At the HSE06 + spin-orbit coupling level, p-type carriers in ordered Sr<sub>0.25</sub>Ca<sub>0.75</sub>S (Cmmm) shows a (S²σ/τ)_max at T = 300 K subject to abs(S) ≥ 100 μV/K of 8.4 ×10¹⁰ W/(m K² s). According to r2SCAN, γ-LiIO<sub>3</sub> has a position of the strongest Raman peak of 820 1/cm, a percentage contribution of the strongest mode to the total integrated Raman intensity of 16, a Raman scattering efficiency S of the strongest mode of 230 ×10⁻⁹ per cm per sr, a Raman efficiency summed over all modes of 1400 ×10⁻⁹ per cm per sr and an average electronic dielectric constant of 3.17. As measured, LiIO3 (P63) has an electronic permittivity of 3.61 (in the basal plane, measured optical dielectric tensor). According to HSE06 + spin-orbit coupling, In<sub>2</sub>GeTe (I-42d) has an intrinsic Seebeck coefficient along the a axis at 300 K of -501 uV/K, an intrinsic Seebeck coefficient along the a axis at 600 K of -255 uV/K, an intrinsic Seebeck coefficient along the a axis at 900 K of -170 uV/K, a Seebeck tensor component S<sub>cc</sub> at 300 K without doping of -516 uV/K, a Seebeck tensor component S<sub>cc</sub> at 600 K without doping of -253 uV/K and a Seebeck tensor component S<sub>cc</sub> at 900 K without doping of -168 uV/K. According to r2SCAN + spin-orbit coupling, conduction electrons in VCuO<sub>4</sub> (Imma) (remark: The undoped crystal's own electrons and holes change the coefficient by 10 μV/K or more up to 10²⁰ per cm³ at 600 K and up to 10²⁰ at 900 K, and the second set's often at heavier doping and lower temperature too. Those values, of which some even have their sign reversed, hang on the gap, and on giving electrons and holes the same relaxation time. r2SCAN usually makes a gap too narrow. HSE06 gives these bands a gap of 1.88 eV) has a largest ratio of power factor to scattering time at 300 K of 24 ×10¹⁰ W/(m K² s), a largest ratio of power factor to scattering time at 600 K of 36 ×10¹⁰ W/(m K² s) and a largest ratio of power factor to scattering time at 900 K of 37 ×10¹⁰ W/(m K² s). At the r2SCAN+rVV10 level, LaY3Se6 (P21/m) shows a mass-specific isochoric heat capacity at 298 K of 0.273 J g⁻¹ K⁻¹. According to HSE06 + spin-orbit coupling, ordered Mg<sub>0.4</sub>Cd<sub>0.6</sub>Te<sub>0.2</sub>S<sub>0.8</sub> (I-4m2) has an undoped Seebeck coefficient α at 900 K (scattering rate ∝ DOS) of -918 uV/K. According to r2SCAN, α-LiSiON has a ⟨ħω_LO⟩ of 98 meV. At the r2SCAN level, ordered Hf<sub>0.75</sub>Ti<sub>0.25</sub>N (R-3m) shows a dν/dP of the highest-wavenumber mode of 3.2 cm-1/GPa, a γ<sub>i</sub> of the highest-frequency mode of 1.67, a minimum mode Grüneisen parameter γ<sub>min</sub> (ω ≥ 50 cm-1) of 1.5 and an incompressibility of 277 GPa. According to r2SCAN, MgNb3Ru4 (I4/mmm) has a T<sub>c</sub> using a Morel–Anderson pseudopotential μ* of 0.10 of 5.4 K and a T<sub>c</sub> using a Morel–Anderson pseudopotential μ* of 0.16 of 2.6 K. According to r2SCAN + spin-orbit coupling, MgCd2Te3 (Cc) has an undoped Seebeck coefficient α at 900 K (scattering rate ∝ DOS) of -876 uV/K. At the r2SCAN + spin-orbit coupling level, holes in LaY3Sc4O12 (Pm) shows a largest ratio of power factor to scattering time at 300 K of 10 ×10¹⁰ W/(m K² s), a largest ratio of power factor to scattering time at 600 K of 17 ×10¹⁰ W/(m K² s) and a largest ratio of power factor to scattering time at 900 K of 19 ×10¹⁰ W/(m K² s). At the r2SCAN level, InBiO<sub>3</sub> (Pnma) shows a mean CLTE (1000 K) of 9.1 ×10⁻⁶ K⁻¹ and a mean CLTE (1300 K) of 9.1 ×10⁻⁶ K⁻¹.